{"compound": "(010) orthorhombic In₂GaAsSb₂ surface", "space_group": "Imm2, orthorhombic", "system": "slab thickness = 20.2 Å", "method": "DFT (PBE)", "E_vac − E_VBM [eV]": 4.54}
{"compound": "A15 Nb3Ga", "space_group": "Pm-3n", "system": "Sn substituting for Ga, 1 in 8", "method": "DFT (PBE)", "cell parameter a [Å]": 5.194, "average of the 12 shortest interatomic distances from the doping site [Å]": 2.964, "change in cell volume per atom [%]": 1.106}
{"compound": "orthorhombic LaPd₂Ge₂", "space_group": "Fmmm, orthorhombic", "system": "Al replacing Ge, +1.6% biaxial strain in the (110) plane (indexed on the ordered cell), 25% Al doping", "method": "DFT (PBE)", "density of states within about 0.4 eV of the Fermi energy [states/eV per atom]": 0.646}
{"compound": "(100) tetragonal LaSi₂NbO₈ surface", "space_group": "I4̄m2, tetragonal", "system": "slab thickness = 10.4 Å", "method": "HSE06@PBE", "calculated electronic band gap [eV]": 4.26}
{"compound": "monoclinic Ga₆P₃SbAs₂", "space_group": "Pm, monoclinic", "method": "r2SCAN meta-GGA", "average distance d_avg from As to the 4 nearest atoms [Å]": 2.460, "average distance d_avg from Sb to the 4 nearest atoms [Å]": 2.571}
{"compound": "HfRu", "system": "(110) slab, thickness of about 9 Å, with substitution of the outermost Hf by Zr", "method": "MS2", "density of states within about 0.2 eV of the Fermi energy [states/eV per atom]": 0.691}
{"compound": "(010) orthorhombic WNb surface", "space_group": "Cmmm, orthorhombic", "system": "slab thickness = 13.7 Å", "method": "DFT (PBE)", "density of states within about 0.2 eV of the Fermi energy [states/eV per atom]": 0.807}
{"compound": "tetragonal NaLaHf₂O₆", "space_group": "I4̄2m, tetragonal", "method": "PBE+rVV10L", "calculated electronic band gap [eV]": 3.92}
{"compound": "rock-salt cadmium oxide", "method": "DFT (PBEsol)", "bulk modulus B_0 [GPa]": 146, "experiment": "bulk modulus = 140 GPa"}
{"compound": "monoclinic YSc₂Al₃N₆", "space_group": "C2, monoclinic", "method": "HSE06 hybrid DFT", "calculated maximum bandgap in the neighbourhood of the Fermi energy [eV]": 2.029, "calculated HOMO-LUMO energy gap ΔE_HL [eV]": 2.029}
{"compound": "(112̄0) trigonal CSi₃ surface", "space_group": "P3m1, trigonal", "system": "slab thickness = 5.1 Å", "method": "DFT (PBE)", "work function [eV]": 5.15}
{"compound": "(100) MnP-type nickel germanide surface", "system": "slab thickness = 10.5 Å", "method": "DFT (PBEsol)", "work function [eV]": 4.51}
{"compound": "hexagonal Pt₂B", "space_group": "P6₃/mmc, hexagonal", "method": "MACE-MPA-0 (machine-learned potential)", "V/N [Å3/atom]": 13.2}
{"compound": "(001) epsilon-iron monosilicide surface", "space_group": "P2₁3, cubic", "system": "slab thickness = 4.4 Å", "method": "DFT-LDA", "remark": "doubtful: it includes the strain energy of another functional's geometry", "specific surface energy [J/m^2]": 2.88}
{"compound": "bcc molybdenum", "system": "substitutional Mn impurity, substituted fraction x = 1/32", "method": "DFT (PBEsol)", "density of states within about 0.4 eV of the Fermi energy [states/eV per atom]": 0.701, "spin polarization near E_F [%]": 6.75, "cell spin magnetic moment [μ_B]": 2.839, "maximum spin magnetic moment on a single atom [μ_B]": 2.537}
{"compound": "tetragonal TiNiSi₄", "space_group": "P4/mmm, tetragonal", "method": "DFT (PBEsol)", "lowest zone-center optical phonon frequency (negative if imaginary) [cm-1]": 214.5}
{"compound": "alpha-SnSe", "space_group": "Pnma", "method": "rev-vdW-DF2", "calculated minimum direct energy gap [eV]": 0.673, "experiment": "smallest direct gap = 1.07 eV (orthorhombic (GeS-type, Pnma), single crystal, 20 K, photoreflectance)"}
{"compound": "(112̄0) rhombohedral ordered AlP₀.₆As₀.₄ surface", "space_group": "R3m, rhombohedral", "system": "slab thickness = 5.9 Å", "method": "HSEsol", "remark": "doubtful: the step to a band edge, which was taken from another method's bands, may not hold here", "calculated electronic band gap [eV]": 0.90}
{"compound": "trigonal HfSSe", "space_group": "P3̄m1, trigonal", "system": "Zr replacing Hf (next to 6 S), substituted fraction x = 1/8", "method": "PBE0@PBE", "calculated maximum bandgap in the neighbourhood of the Fermi energy [eV]": 1.822, "calculated HOMO-LUMO energy gap ΔE_HL [eV]": 1.822}
{"compound": "GaAl3Sb4", "space_group": "R3m", "system": "(11-20) surface, 4.4 Å film", "method": "DFT (PBE)", "E_vac − E_VBM [eV]": 5.05}
{"compound": "zinc-blende cadmium selenide", "system": "neutral Cd self-interstitial, 32-atom simulation cell, Se-rich chemical potentials", "method": "DFT-LDA", "energy of formation [eV]": 3.15}
{"compound": "chalcopyrite silver indium selenide", "system": "neutral Ag-on-In antisite, 32-atom supercell, elemental reference states", "method": "r2SCAN meta-GGA", "energy of formation [eV]": 2.53}
{"compound": "Ag3Cu3AlSn", "space_group": "Pm", "method": "r2SCAN meta-GGA", "density of states within about 0.4 eV of the Fermi energy [states/eV per atom]": 0.268}
{"compound": "(112̄0) rhombohedral ordered LiTa₀.₅Nb₀.₅O₃ surface", "space_group": "R3̄, rhombohedral", "system": "slab thickness = 10.4 Å", "method": "DFT (PBEsol)", "remark": "doubtful: the cells may differ in a second way, such as a distortion that only some of them made, so their differences needn't come from the stated change", "electron affinity (EA) [eV]": 3.61}
{"compound": "rhombohedral NaSnS₂", "space_group": "R3̄m, rhombohedral", "method": "DFT (PBE)", "calculated electronic band gap [eV]": 0.00}
{"compound": "monoclinic ordered Si₀.₅Ge₂.₅N₄", "space_group": "Pm, monoclinic", "system": "neutral Si-on-Ge antisite (site 2 of 5), 28-atom supercell, elemental reference states", "method": "SCAN", "remark": "doubtful: it includes the strain energy of another functional's geometry", "energy of formation [eV]": -2.70}
{"compound": "tetragonal ordered Ge₀.₅Si₀.₅O₂", "space_group": "P4̄2₁m, tetragonal", "system": "N replacing O (next to 2 Ge and 1 Si), doped with 12.5% nitrogen", "method": "PBE+D3", "cell spin magnetic moment [μ_B]": 1, "maximum spin magnetic moment on a single atom [μ_B]": 0.286}
{"compound": "LuTaO4", "space_group": "P2/c", "method": "DFT (PBE)", "density ρ [g/cc]": 9.239, "mean nearest-neighbour distance [Å]": 1.983, "cell parameter a [Å]": 5.006, "b [Å]": 5.755, "unit-cell edge length c [Å]": 5.248, "cell angle beta (conventional cell) [°]": 93.29, "experiment": "a = 5.237, b = 5.424, c = 5.058 Å (M'-type fergusonite, P2/a, ceramic, P2/a setting, powder XRD, on the paper's own axes); LuTaO4 (phase not stated): density = 9.75 g/cm³"}
{"compound": "rhombohedral carbon", "space_group": "R3̄m, rhombohedral", "system": "(111) biaxial strain, ε_∥ = +0.5%", "method": "GFN1-xTB (tight binding)", "calculated maximum bandgap in the neighbourhood of the Fermi energy [eV]": 5.878, "calculated HOMO-LUMO energy gap ΔE_HL [eV]": 5.878, "experiment": "unstrained C (phase not stated): band gap = 5.48 eV (0 K, indirect)"}
{"compound": "(112̄0) rhombohedral NaHFCl surface", "space_group": "R3m, rhombohedral", "system": "slab thickness = 8.1 Å", "method": "r2SCAN meta-GGA", "electron affinity (EA) [eV]": 1.77}
{"compound": "tetragonal Ta₂Fe₂BiSb", "space_group": "P4̄m2, tetragonal", "method": "HSE06 hybrid DFT", "remark": "doubtful: the run may have ended in a false, metastable or unconverged electronic or spin state", "calculated electronic band gap [eV]": 1.64}
{"compound": "2H-tantalum disulfide", "method": "PBE+D3(BJ)", "cell parameter a [Å]": 3.301, "unit-cell edge length c [Å]": 12.04, "density ρ [g/cc]": 7.166, "mean nearest-neighbour distance [Å]": 2.467, "average interlayer distance d [Å]": 6.019, "experiment": "a = 3.316 Å (2H (C27)), density = 6.86 g/cm³ (hexagonal)"}